First-principles data

| crystal | symmetry | system | method | remark | cell volume per atom [Å³/atom] | experiment |
|---|---|---|---|---|---|---|
| Hf₃PN | Cmcm | - | PBEsol | - | 15 | - |
| RbKMgSnTe₄ | P422 | - | MACE-MPA-0 (machine-learned potential) | - | 38 | - |
| RuPtAl₂ | P4/mmm | - | PET-OMat-S (machine-learned potential) | - | 14 | - |
| Cs₂SeS₂ | Cmc2₁ | -2% [001] uniaxial strain | HSE06 | - | 36 | - |
| Pt₅PbP | P4/mmm | under biaxial strain of -2.4% in the (110) plane | r2SCAN+rVV10 | - | 16 | - |
| MnGe₄Se₅ | I4 | - | HISS | not the ground state | 23 | - |
| Be2CuGaTe4 | I-42m | - | SevenNet-l3i5 (machine-learned potential) | - | 26 | - |
| HfTi2Pd4Sb4 | Ama2 | - | r2SCAN | - | 22 | - |
| SrCa₅Se₆ | C2/m | - | r2SCAN | - | 27 | - |
| Ti₂MoGe₆ | C222 | - | HSE06 | - | 15 | - |
| MgTe | F4̄3m | - | HSE06 | - | 34 | MgTe (P63mc): volume 33.00 Å³/atom (diffraction) |
| Sr₃Zn₂P₄ | C2/m | - | PET-MAD-S 1.6 (machine-learned potential) | - | 23 | - |
| Ba2Ag4InSi3 | P-4m2 | - | HSE03 | - | 23 | - |
| Ru₂GeSi | P2₁ | under biaxial strain of +1.2% in the (010) plane | r2SCAN+rVV10 | - | 14 | - |
| cubic SrTiO3 | Pm-3m | +2.4% biaxial strain in the (111) plane | r2SCAN | - | 12 | unstrained SrTiO3 (Pm-3m): volume 11.91 Å³/atom (diffraction) |
| Li3Y3Pd2PtSi3 | Imm2 | - | PBEsol | - | 16 | - |
| Sc₃Li₄ | I4/mmm | - | PBEsol | - | 21 | - |
| V₈Ge | I4/mmm | - | r2SCAN+rVV10 | - | 13 | - |
| Sc₃FeO₆ | R3̄ | - | r2SCAN | not the ground state | 12 | - |
| Mo₂CrRuN₄ | P3m1 | P3m1 configuration, 4% heteroatomic pairs | r2SCAN+rVV10 | - | 10 | - |
| SnGeSe2 | C2 | - | PET-OMAD-S (machine-learned potential) | - | 24 | - |
| Hf6ScGaN | P3m1 | - | PBEsol | - | 19 | - |
| BaIrRhO₆ | P312 | at 8 gigapascals | r2SCAN | - | 14 | - |
| NiPd₂CuSn₄ | C2/m | +2.4% [001] uniaxial strain | HISS | - | 19 | - |
| As₂O₅ | C2/c | - | r2SCAN | - | 11 | As2O5 (P212121): volume 12.07 Å³/atom (diffraction) |
| Sc₂CoGaGe | C2/m | -4.5% [100] uniaxial strain | PBEsol | - | 16 | - |
| W₃S₂Se₂Te₂ | P3m1 | at 1.5 gigapascals | r2SCAN+D3(BJ) | - | 21 | - |
| YGa₃ | Pm3̄m | - | rev-vdW-DF2 | - | 19 | - |
| ZrCr₂AlC₂ | P6₃/mmc | - | r2SCAN+rVV10 | - | 12 | - |
| Ni7Si | Fm-3m | +2.4% uniaxial strain along [111] | SevenNet-l3i5 (machine-learned potential) | - | 11 | - |
| Sr₃Ag₂Zn₂As₄ | P3̄m1 | - | PET-MAD-S 1.6 (machine-learned potential) | - | 24 | - |
| Sc₂IrZn | Fm3̄m | - | PET-OMat-S (machine-learned potential) | - | 18 | - |